Relaxed structures from a DFT study of interstitial Au in HfO2 (P42/nmc)

They can include metastable forms and reference structures, such as a clean host or a free molecule. Learned potentials proposed many of the starting structures, and made any amorphous part.

A periodic cell (AuHf20O40, charge -1), relaxed in DD-RSH-CAM with forces of up to 0.11 eV/Å left:
61
Lattice="3.5764 7.1528 -5.2019 3.5764 7.1528 5.2019 7.1528 -3.5764 -5.2019" pbc="T T T"
O 9.654 2.651 -8.027
O 8.09 4.682 -7.508
Hf 9.835 4.391 -6.513
Hf 6.343 4.454 -6.499
Hf 9.916 7.909 -6.326
O 6.638 6.269 -5.723
O 10.049 2.642 -5.508
O 6.086 2.723 -5.458
O 13.251 9.814 -5.525
O 9.896 6.037 -5.316
O 4.485 4.663 -5.127
O 8.016 1.095 -5.008
O 8.1 4.279 -4.992
O 11.577 7.926 -4.898
O 7.459 -2.643 -4.681
O 8.705 8.005 -4.635
Hf 4.41 2.839 -4.087
Hf 11.637 9.818 -4.126
Hf 8.046 -0.695 -4.017
Hf 8.048 6.074 -4.015
Au 6.284 8.067 -3.901
Hf 4.296 6.262 -3.806
Hf 8.258 9.841 -3.791
Hf 4.623 -0.847 -3.719
Hf 8.018 2.686 -3.688
Hf 11.462 6.205 -3.737
O 6.218 5.625 -3.156
O 2.681 2.469 -3.041
O 9.934 2.596 -2.959
O 6.125 2.724 -2.91
O 10.049 9.89 -2.801
O 6.46 -0.917 -2.692
O 9.634 6.278 -2.681
O 4.241 4.409 -2.504
O 8.273 11.679 -2.497
O 8.015 1.05 -2.313
O 8.066 4.295 -2.29
O 11.588 7.864 -2.35
O 4.588 0.755 -2.153
O 4.497 7.652 -2.096
O 8.052 8.474 -2.062
Hf 2.661 0.885 -1.578
Hf 6.101 4.382 -1.49
Hf 6.396 11.705 -1.497
Hf 2.599 4.482 -1.306
Hf 9.863 8.136 -1.306
Hf 9.745 4.623 -1.115
Hf 6.269 8.041 -1.035
O 2.258 2.665 -0.537
O 6.149 6.119 -0.431
O 6.383 9.962 -0.437
O 6.427 2.714 -0.295
O 9.783 6.489 -0.109
O 4.446 4.266 0.073
O 8.135 4.581 0.346
O 7.841 8.041 0.439
O 4.674 8.052 0.413
Hf 4.51 6.105 1.118
O 2.725 3.304 2.039
O 6.247 6.459 2.163
O 4.322 8.148 2.998

A periodic cell (AuHf20O40, charge -2, net moment 1 μB), relaxed in DD-RSH-CAM with forces of up to 0.19 eV/Å left:
61
Lattice="3.5764 7.1528 -5.2019 3.5764 7.1528 5.2019 7.1528 -3.5764 -5.2019" pbc="T T T"
O 10.244 4.367 -8.811
O 9.446 2.277 -7.889
O 7.911 4.423 -7.771
Hf 9.879 4.385 -6.772
Hf 6.347 4.382 -6.442
Hf 9.878 7.855 -6.256
O 6.788 6.268 -5.833
O 6.142 2.559 -5.57
O 9.967 2.695 -5.389
O 13.377 9.758 -5.418
O 9.853 5.982 -5.303
O 8.008 4.268 -5.068
O 4.635 4.598 -5.067
O 8.192 0.891 -4.815
O 8.388 7.945 -4.816
O 11.498 7.935 -4.77
Au 5.599 7.979 -4.463
Hf 11.544 9.881 -4.052
Hf 4.545 2.677 -4.004
Hf 7.993 6.058 -4.045
Hf 8.08 9.793 -4.002
Hf 8.188 2.658 -3.822
Hf 4.092 6.025 -3.685
Hf 11.435 6.192 -3.718
Hf 7.806 -0.752 -3.602
O 6.34 3.017 -3.108
O 6.201 5.897 -3.059
O 6.329 10.347 -3.13
O 9.883 9.576 -2.919
O 9.998 2.671 -2.817
O 9.607 6.26 -2.754
O 5.992 -0.673 -2.626
O 8.306 11.714 -2.47
O 4.299 4.359 -2.404
O 8.163 4.37 -2.427
O 7.819 8.153 -2.368
O 4.721 1.33 -2.325
O 8.02 1.042 -2.227
O 11.534 7.534 -2.047
O 4.556 8.977 -1.854
Hf 2.876 0.964 -1.725
Hf 6.196 4.407 -1.494
Hf 6.481 11.626 -1.479
Hf 9.635 7.963 -1.392
Hf 2.564 4.433 -1.161
Hf 9.774 4.44 -1.246
Hf 6.199 8.087 -1.123
O 3.141 2.621 -0.499
O 6.347 2.656 -0.354
O 6.31 6.187 -0.415
O 6.634 9.937 -0.433
O 9.89 6.228 -0.137
O 7.988 4.44 0.037
O 4.639 4.448 0.161
O 8.052 7.943 0.244
O 4.75 8.036 0.459
Hf 8.1 6.097 1.173
Hf 4.561 6.171 1.175
O 6.368 6.556 2.095
O 6.242 9.661 2.068
O 4.411 8.191 3.072

A periodic cell (AuHf20O40, charge -3, net moment 2 μB), relaxed in DD-RSH-CAM with forces of up to 0.20 eV/Å left:
61
Lattice="3.5764 7.1528 -5.2019 3.5764 7.1528 5.2019 7.1528 -3.5764 -5.2019" pbc="T T T"
O 10.276 4.38 -8.754
O 9.451 2.283 -7.887
O 7.92 4.424 -7.755
O 11.605 5.549 -6.958
Hf 9.858 4.408 -6.727
Hf 6.353 4.39 -6.435
Hf 9.873 7.858 -6.272
O 6.823 6.27 -5.845
O 6.156 2.575 -5.575
O 9.962 2.684 -5.388
O 13.344 9.756 -5.401
O 9.806 5.996 -5.285
O 8.018 4.265 -5.05
O 4.609 4.594 -5.053
O 8.169 0.884 -4.821
O 11.505 7.928 -4.782
O 8.403 7.954 -4.802
Au 5.596 7.98 -4.466
Hf 11.547 9.876 -4.05
Hf 4.539 2.663 -4.013
Hf 8.001 6.074 -4.035
Hf 8.067 9.776 -3.982
Hf 8.184 2.644 -3.802
Hf 11.428 6.175 -3.751
Hf 4.13 6.065 -3.66
Hf 7.814 -0.777 -3.591
O 6.334 3.004 -3.108
O 6.222 5.804 -3.09
O 6.327 10.387 -3.11
O 9.89 9.58 -2.918
O 10.005 2.645 -2.814
O 9.615 6.258 -2.751
O 5.964 -0.644 -2.651
O 8.184 4.337 -2.4
O 4.299 4.361 -2.382
O 8.314 11.726 -2.443
O 4.699 1.356 -2.29
O 7.876 8.149 -2.345
O 8.014 1.072 -2.226
O 11.55 7.516 -2.059
Hf 2.836 0.957 -1.742
Hf 6.212 4.4 -1.487
Hf 9.658 7.955 -1.363
Hf 6.486 11.621 -1.449
Hf 6.116 8.089 -1.289
Hf 2.564 4.428 -1.165
Hf 9.818 4.42 -1.234
O 3.123 2.615 -0.486
O 6.311 6.217 -0.473
O 6.655 9.891 -0.474
O 6.357 2.649 -0.356
O 9.905 6.191 -0.148
O 7.984 4.442 0.054
O 4.657 4.445 0.185
O 8.135 7.939 0.269
O 4.729 8.026 0.4
Hf 8.097 6.113 1.156
Hf 4.554 6.183 1.17
O 6.235 9.662 2.042
O 6.364 6.553 2.072
O 4.391 8.168 2.957

A periodic cell (AuHf20O40, charge -3), relaxed in DD-RSH-CAM with forces of up to 0.16 eV/Å left:
61
Lattice="3.5764 7.1528 -5.2019 3.5764 7.1528 5.2019 7.1528 -3.5764 -5.2019" pbc="T T T"
O 10.243 4.413 -8.791
O 9.452 2.304 -7.87
O 7.893 4.414 -7.781
O 11.634 5.634 -6.954
Hf 9.965 4.394 -6.752
Hf 6.357 4.397 -6.429
Hf 9.9 7.852 -6.27
O 6.773 6.288 -5.839
O 6.151 2.573 -5.611
O 13.392 9.752 -5.397
O 9.91 2.68 -5.335
O 9.823 6.001 -5.277
O 4.625 4.589 -5.062
O 7.992 4.282 -5.047
O 8.146 0.894 -4.817
O 11.53 7.928 -4.776
O 8.373 7.963 -4.84
Au 5.619 7.966 -4.402
Hf 4.546 2.656 -4.035
Hf 8.009 6.076 -4.045
Hf 8.078 9.795 -4.004
Hf 11.542 9.877 -4.043
Hf 8.205 2.659 -3.807
Hf 11.435 6.192 -3.721
Hf 7.787 -0.738 -3.6
Hf 4.109 6.04 -3.618
O 6.338 3.01 -3.132
O 6.235 5.792 -3.116
O 6.327 10.365 -3.141
O 9.869 9.531 -2.949
O 10.034 2.669 -2.798
O 9.615 6.249 -2.751
O 5.957 -0.622 -2.659
O 8.318 11.697 -2.47
O 4.278 4.336 -2.393
O 8.188 4.34 -2.413
O 7.801 8.101 -2.371
O 4.717 1.379 -2.287
O 8.035 1.103 -2.224
O 11.539 7.541 -2.057
Hf 2.889 0.973 -1.705
Hf 6.2 4.401 -1.51
Hf 6.488 11.596 -1.451
Hf 9.614 7.951 -1.378
Hf 9.795 4.405 -1.236
Hf 2.545 4.455 -1.15
Hf 6.066 8.035 -1.247
O 3.091 2.638 -0.488
O 6.652 9.873 -0.484
O 6.356 2.65 -0.357
O 6.364 6.187 -0.429
O 9.905 6.193 -0.164
O 7.998 4.412 0.033
O 4.659 4.446 0.16
O 8.155 7.927 0.275
O 4.697 8.02 0.422
Hf 8.098 6.08 1.148
Hf 4.565 6.164 1.17
O 6.24 9.637 2.032
O 6.368 6.576 2.076
O 4.43 8.195 3.077

A periodic cell (AuHf20O40, charge -1), relaxed in DD-RSH-CAM with forces of up to 0.10 eV/Å left:
61
Lattice="3.5764 7.1528 -5.2019 3.5764 7.1528 5.2019 7.1528 -3.5764 -5.2019" pbc="T T T"
O 9.862 4.341 -9.197
O 9.499 2.362 -7.863
O 7.92 4.495 -7.692
Hf 9.72 4.411 -6.657
Hf 6.317 4.36 -6.416
Hf 9.916 7.917 -6.191
O 6.837 6.256 -5.871
O 6.165 2.555 -5.474
O 10.07 2.768 -5.502
O 13.296 9.718 -5.489
O 9.89 6.002 -5.279
O 6.406 -0.724 -5.232
O 4.605 4.634 -5.097
O 8.056 4.271 -5.041
O 8.416 7.963 -4.803
O 8.409 0.905 -4.717
O 11.422 8.018 -4.671
Au 5.545 7.97 -4.598
Hf 11.61 10.056 -4.07
Hf 4.533 2.659 -3.98
Hf 8.017 6.113 -4.01
Hf 8.123 9.812 -3.984
Hf 8.174 2.688 -3.756
Hf 4.087 6.055 -3.744
Hf 11.449 6.251 -3.664
Hf 7.898 -0.703 -3.605
O 6.209 5.858 -3.183
O 2.688 2.546 -3.053
O 6.319 2.925 -3
O 6.3 10.054 -2.951
O 10.013 2.524 -2.924
O 9.94 9.644 -2.857
O 9.62 6.264 -2.678
O 6.21 -0.774 -2.495
O 4.718 1.082 -2.467
O 4.319 4.399 -2.452
O 8.32 11.621 -2.494
O 7.851 8.082 -2.405
O 8.219 4.318 -2.338
O 8.064 0.939 -2.173
O 4.459 8.136 -2.196
O 11.569 7.56 -1.969
Hf 2.826 0.906 -1.792
Hf 6.239 4.466 -1.493
Hf 6.53 11.657 -1.508
Hf 9.646 8.017 -1.427
Hf 2.647 4.413 -1.159
Hf 6.219 8.182 -1.152
Hf 9.825 4.562 -1.022
O 5.91 6.283 -0.646
O 3.182 2.544 -0.488
O 6.551 10.002 -0.354
O 6.351 2.723 -0.308
O 7.791 4.709 0.043
O 4.53 4.429 0.176
O 7.971 7.928 0.175
O 4.786 8.177 0.447
Hf 4.565 6.246 1.074
Hf 8.256 6.225 1.342
O 6.364 6.527 2.001
O 4.357 8.136 3.031

A periodic cell (AuHf20O40, charge -3), relaxed in DD-RSH-CAM with forces of up to 0.20 eV/Å left:
61
Lattice="3.5764 7.1528 -5.2019 3.5764 7.1528 5.2019 7.1528 -3.5764 -5.2019" pbc="T T T"
O 9.655 2.527 -8.015
O 9.978 6.097 -7.908
O 7.926 4.49 -7.75
O 8.13 0.48 -7.048
Hf 9.687 4.326 -6.679
Hf 6.241 4.617 -6.499
Hf 9.945 7.689 -6.298
O 12.967 9.608 -5.67
O 9.978 2.77 -5.389
O 9.839 5.865 -5.366
O 6.412 6.295 -5.391
O 4.431 4.82 -5.173
O 7.885 4.21 -5.149
O 7.094 1.261 -4.792
O 8.454 7.881 -4.811
O 11.351 7.853 -4.652
O 7.162 -2.794 -4.533
Hf 7.693 -0.577 -4.167
Hf 4.498 2.991 -4.074
Hf 11.658 9.82 -4.124
Hf 8.263 2.587 -3.83
Hf 8.122 6.116 -3.849
Hf 4.581 6.374 -3.742
Hf 11.7 6.221 -3.546
Au 6.127 8.819 -3.379
O 6.263 2.953 -3.09
O 9.963 9.464 -3.012
O 2.862 2.56 -2.919
O 6.373 5.866 -2.924
O 10.144 2.771 -2.769
O 9.838 6.158 -2.749
O 8.177 11.485 -2.689
O 8.206 4.294 -2.475
O 4.439 4.557 -2.527
O 8.035 0.958 -2.312
O 4.664 0.519 -2.209
O 7.912 7.637 -2.147
O 4.507 7.527 -1.922
Hf 6.415 11.558 -1.603
Hf 6.349 4.384 -1.505
Hf 9.709 8.109 -1.366
Hf 2.921 0.916 -1.231
Hf 9.823 4.401 -1.174
Hf 2.843 4.472 -1.225
Hf 6.282 8.139 -0.853
O 3.603 2.677 -0.689
O 9.146 9.979 -0.699
O 6.365 2.566 -0.441
O 6.424 6.244 -0.155
O 9.589 6.325 -0.211
O 6.28 10.083 -0.219
O 4.813 4.544 -0.006
O 7.967 4.454 0.115
O 7.89 8.166 0.494
O 4.816 8.063 0.678
O 2.237 4.263 0.805
Hf 4.755 2.75 1.001
Hf 4.585 6.135 1.177
Hf 7.994 6.28 1.308
O 6.174 6.332 2.454
O 4.579 8.367 3.442

A periodic cell (AuHf20O40, net moment 1 μB), relaxed in HSE06:
61
Lattice="3.5764 7.1528 -5.2019 3.5764 7.1528 5.2019 7.1528 -3.5764 -5.2019" pbc="T T T"
O 9.823 2.821 -8.067
O 8.126 4.803 -7.27
Hf 10.05 4.482 -6.611
Hf 6.338 4.497 -6.403
O 5.847 6.336 -5.647
O 9.928 2.775 -5.499
O 13.312 9.817 -5.55
O 6.053 2.659 -5.448
O 9.826 6.046 -5.283
O 8.04 1.098 -5.034
O 4.363 4.515 -5.029
O 11.693 7.92 -5.044
O 7.756 4.468 -4.764
O 8.993 8.061 -4.42
Au 6.701 8.152 -4.353
Hf 4.405 2.752 -4.052
Hf 11.735 9.739 -4.061
Hf 8.071 -0.73 -3.966
Hf 4.455 6.268 -3.966
Hf 11.54 6.222 -3.899
Hf 7.976 2.697 -3.752
Hf 8.387 10.015 -3.764
Hf 4.61 -0.884 -3.67
Hf 8.232 6.126 -3.708
O 6.344 10.239 -3.139
O 9.821 2.439 -3.003
O 6.261 6.021 -2.926
O 6.129 2.687 -2.831
O 6.428 -0.868 -2.695
O 10.123 9.991 -2.717
O 9.91 6.251 -2.593
O 4.288 4.43 -2.485
O 11.696 8.045 -2.505
O 7.985 0.977 -2.365
O 4.693 8.058 -2.362
O 8.217 11.661 -2.423
O 8.08 4.416 -2.228
O 8.086 8.104 -2.123
O 4.504 0.724 -2.004
Hf 2.509 0.868 -1.677
Hf 6.078 4.421 -1.463
Hf 6.317 11.634 -1.458
Hf 2.631 4.562 -1.273
Hf 9.977 8.124 -1.341
Hf 6.311 0.824 -1.14
Hf 9.786 4.633 -1.051
Hf 6.335 7.923 -1.094
O 2.123 2.697 -0.616
O 6.387 9.836 -0.474
O 6.11 6.072 -0.312
O 6.45 2.805 -0.227
O 9.79 6.501 -0.088
O 4.354 4.322 0.098
O 4.601 8.052 0.229
O 0.507 0.959 0.403
O 8.269 4.538 0.485
O 7.788 7.983 0.511
Hf 4.438 6.223 1.224
O 6.212 9.594 2.126
O 6.245 6.365 2.209
O 4.229 7.896 2.751
